Simulation summary

cubic Cs2 I6 Sn1 (No. 225) by HSE06, corrected for spin-orbit coupling -> calculated bandgap 1.00 eV
monoclinic Ge1 In2 Li2 Se6 (No. 9), on the r2SCAN+rVV10 structure by PBE0 -> calculated bandgap 2.83 eV; vs measured: band gap = 2.3 eV
D03 Fe$_3$Si by r2SCAN+rVV10 -> formation enthalpy -0.22 eV atom⁻¹; vs measured: formation enthalpy = -103 kJ/mol (at 298 K, by metal solution calorimetry)
orthorhombic BeSiN$_2$ by BLYP -> V/N 8.6 Å³ per atom; vs measured: volume = 8.36 Å³/atom (diffraction)
cubic Na2 Te1 (No. 225), on the r2SCAN+rVV10 structure by HSE06 with spin-orbit coupling -> calculated bandgap 2.67 eV
LaRh (Cmcm) by DFT-PBEsol -> formation enthalpy -0.67 eV atom⁻¹; vs measured: formation enthalpy = -113 kJ/mol (298 K, high temperature calorimetry)
Sr4V2O4(Se2O5)(SeO3)4 (Fdd2) by BEEF-vdW -> calculated E$_g$ (direct) 2.67 eV; vs measured: band gap = 2.66 eV (powder, UV-vis diffuse reflectance)
B2 CsCl, on the r2SCAN+rVV10 structure by PBE0 -> calculated bandgap 7.40 eV; vs measured: band gap = 8.3 eV
alpha-Li$_3$BO$_3$ by PBE0 -> calculated E$_g$ (direct) 7.98 eV
KB6 (Pm-3m) by SCAN -> formation enthalpy -0.07 eV atom⁻¹
rock salt SrTe by rev-vdW-DF2 -> single-crystal elastic constant C33 86.1 GPa, single-crystal elastic constant C44 15.0 GPa, single-crystal elastic constant C66 15.0 GPa
zinc blende CdSe by vdW-DF2 -> single-crystal elastic constant C33 47.4 GPa, single-crystal elastic constant C44 18.3 GPa, single-crystal elastic constant C66 18.3 GPa